Computed values

formula, space group, system, measured, method, remark, result
Zn4SSe2Te, Pmm2, -, -, DFT (PBEsol), doubtful, direction-averaged hole mass mh (harmonic mean) 0.431 m₀
In3GaP3As, Cm, +1.2% biaxial strain in the (001) plane, -, hybrid DFT (HSE06), -, a-axis lattice constant 13.86 Å; lattice parameter b 4.177 Å; c 7.110 Å; density ρ 4.777 g/cc; mean distance to the closest neighbouring atom 2.493 Å; shortest In–neighbor distance in the first coordination shell 2.542 Å
IBr, P21/c, on the lattice of ICl, -, r2SCAN+D3(BJ), -, softest optical mode frequency at q = 0 (negative if unstable) 16.55 1/cm
Ir2CoScB2, Cccm, -, -, GAM, -, average volume per atom 11.9 Å³ per atom
Li2GeSSe2, Cmc21, -, -, PBEsol+D3, -, computed min. direct gap 1.880 eV
Zr3HfGe4, Cm, -, -, LAK, doubtful: it includes the strain energy of another functional's geometry, enthalpy of formation -0.71 eV/atom
Ti2CSn, R-3m, -, -, DFT (PBEsol), -, "N(E) within ~0.2 eV of EF 0.587 states/eV per atom; average Fermi velocity 3.922 10⁵ m/s; orientationally averaged unscreened plasma frequency 4.454 eV; basal-plane Drude plasma energy ħω_p 4.864 eV; unscreened plasma frequency along c 3.493 eV; product of resistivity and electron mean free path, averaged over directions 11.98 10⁻¹⁶ Ω m²"
TiSi3C4, P3m1, -, -, GAM, -, enthalpy of formation 0.10 eV/atom
MgAl2O4 spinel, Fd-3m, -0.8% biaxial strain in the (111) plane, "unstrained MgAl2O4 (cubic spinel, Fd-3m): highest zone-centre phonon 782 cm⁻¹ (single crystal, Raman spectroscopy)", DFT (r2SCAN), without LO-TO splitting, highest phonon wavenumber at q = 0 (without LO–TO splitting) 786 1/cm
SnCu4Ni, F-43m, on the lattice of AuCu4Sn, -, hybrid DFT (HSE06), -, N(E) within ~0.2 eV of EF 0.483 states/eV per atom
TiO2-II, -, "-1.5% biaxial strain in the (001) plane, other dimensions held", "TiO2 (Pbcn): band gap 3.18 eV (powder, nanostructure, valence-loss EELS and UV-VIS diffuse reflectance)", hybrid DFT (HSE06), -, computed E_gap 4.25 eV
Zn3GaHf2, R-3m, -, -, hybrid DFT (HSE06), doubtful: it includes the strain energy of another functional's geometry, enthalpy of formation -0.29 eV/atom
NiSe2, P-3m1, -1.2% biaxial strain in the (0001) plane, -, rVV10, -, N(E) within ~0.2 eV of EF 0.511 states/eV per atom; average Fermi velocity 4.728 10⁵ m/s; E(ε) − E(0) 2.724 meV/atom; mean in-plane normal stress in the tension-positive convention -1.954 GPa
CuPd3Fe2, P4/mmm, -, -, hybrid DFT (HSE06), -, computed E_gap 0.00 eV
AlTa3C2, P63/mmc, +0.5% uniaxial strain along [1-100], "unstrained AlTa3C2 (P63/mmc): volume 13.18 Å³/atom (293 K, diffraction)", DFT (PBEsol), -, average volume per atom 13.1 Å³ per atom
LaCaNaF6, P3, -3% biaxial strain in the (0001) plane, -, r2SCAN+SOC, -, average volume per atom 12.8 Å³ per atom